DFT results

compound  space group  case  expt.  functional  volume [Å^3/atom]
Rh3Te8  #148  -0.75% uniaxial strain parallel to [1-100]  -  DFT-PBEsol  23.7
Ti3PtSi4  #6  -  -  DFT-PBEsol  14.5
RbKNb2O6  #123  -  -  SevenNet-l3i5 (machine-learned potential)  13.6
Ba2TaTiO6  #225  -  -  DFT-PBEsol  13.2
zinc-blende ZnS  -  -  volume 19.78 Å³/atom (diffraction)  DFT-PBE  20.2
cobalt monosilicide  #216  -  -  WC  15.9
rock-salt scandium monosulphide  -  -1.5% (110) biaxial strain  unstrained ScS (Fm-3m): volume 17.23 Å³/atom (diffraction)  BLYP  18.4
BaAg2ZrTe4  #35  2 GPa  -  MACE-MPA-0 (machine-learned potential)  32.8
ordered Si0.5Ge0.5  #156  +2.4% (0001) biaxial strain  -  PET-OMAD-S (machine-learned potential)  22.0
TiW2Si2C5  #160  -  -  MS2  11.8
YScBi2O6  R3  -  -  MACE-MPA-0 (machine-learned potential)  15.2
lithium metaniobate  #63  -  LiNbO3 (R3c): volume 10.62 Å³/atom (293 K, diffraction)  SevenNet-l3i5 (machine-learned potential)  14.8
sodium thallide  #227  +3% (110) biaxial strain  unstrained NaTl (Fd-3m): volume 25.97 Å³/atom (diffraction)  PBE+D4  28.5
Au3CuSn4  C2/m  -1% biaxial strain in the (001) plane  -  PET-OMAD-S (machine-learned potential)  21.3
titanium(III) nitride  -  -  volume 9.49 Å³/atom (diffraction)  GFN1-xTB (tight binding)  9.2
lanthanum diantimonide  #63  -  -  DFT-PBEsol  28.4